DFT results

## C14H12O8S4 in P-1, +3.6% uniaxial strain along [100], other dimensions held
M06-2X results
theoretical minimum direct band gap: 4.138 eV

## h-Al2Ti, under 1.5 GPa pressure
PBEsol results
atomic volume: 15.4 Å^3/atom
experiment: Al2Ti (Cmmm) at ambient pressure: volume 16.09 Å³/atom (diffraction)

## TiSn3S2Se4Te2 in P3m1
HSE06+D3(BJ) results
theoretical band-gap energy: 0.00 eV

## Hf6C2B in P-31m, P-31m order with 67% unlike pairs
PBEsol results
atomic volume: 16.5 Å^3/atom

## Al3GaP4S12Se4 in P1
HSE06 results
theoretical minimum direct band gap: 3.249 eV
median energy of optical excitations: 7.184 eV

## CuGaTi2O6 in R3, -2.4% biaxial strain in the (10-10) plane
PBEsol results
remark: doubtful
reciprocal of the direction-averaged inverse hole effective mass: 4.024 m_0

## AlAuSe2 in #122
AM05 results
lowest zone-center optical phonon frequency (negative if imaginary): -32.11 cm^-1

## AmBr2 in P21/c
EV93 results
remark: doubtful
reciprocal of the direction-averaged inverse hole effective mass: 3.244 m_0